First-principles data

Calculations on PbVS3 [P63/mmc] with MACE-MPA-0 (machine-learned potential) yield a volume of 20.4 Å³ per atom.

With GGA-PBEsol, we obtain for Co₂YLaO₆ [P3̄m1, no. 164] (remark: not the ground state) a volume of 12.8 Å³ per atom.

With DFT-LDA, we obtain for NiPtMn₆N₂ [P4/mmm, no. 123] (-2.4% (001) biaxial strain) a volume of 9.5 Å³ per atom.

Calculations on MgB2H8 [P42nm] (-1% biaxial strain in the (100) plane) with GGA-PBEsol yield a volume of 8.3 Å³ per atom.

Calculations on paraguanajuatite (bismuth(III) selenide) with PBE+D3 yield a volume of 28.9 Å³ per atom. Experiment gives it a volume of 28.38 Å³/atom (diffraction).

With GGA-PBE, we obtain for Cd4SSeTe2 [Pmm2] a volume of 25.6 Å³ per atom.

Calculations on InK₂BO₄ [F4̄3m, no. 216] with GGA-PBEsol yield a volume of 15.9 Å³ per atom.

With PET-MAD-S 1.6 (machine-learned potential), we obtain for L12 In₃Sc (-1% (001) biaxial strain) a volume of 22.4 Å³ per atom. In experiments on unstrained In3Sc (Pm-3m), the volume is 22.18 Å³/atom (diffraction).

With revPBE, we obtain for AlBiPAs [Pmm2, no. 25] a volume of 28.6 Å³ per atom.

With MACE-MPA-0 (machine-learned potential), we obtain for YSi₂NbO₈ [I4̄, no. 82] a volume of 10.4 Å³ per atom.

Calculations on chalcopyrite zinc tin phosphide (+1.5% [001] uniaxial strain) with SevenNet-0 (machine-learned potential) yield a volume of 23.4 Å³ per atom.

Calculations on AlMn₃C [Pm3̄m, no. 221] (spins antiparallel between neighbouring (111) planes) with GGA-PBEsol yield a volume of 10.7 Å³ per atom.

With RPBE, we obtain for LiRbFBr [R3m, no. 160] a volume of 26.6 Å³ per atom.

Calculations on WTa₄N₅ [P6̄m2, no. 187] (-1% [0001] uniaxial strain) with PET-OMat-S (machine-learned potential) yield a volume of 10.8 Å³ per atom.

Calculations on cubic Laves phase Rh₂Sr with PET-MAD-S 1.6 (machine-learned potential) yield a volume of 18.9 Å³ per atom.

Calculations on Ba2ZrTiO6 [P4/mmm] (+3% uniaxial strain along [110]) with revTPSS yield a volume of 14.1 Å³ per atom.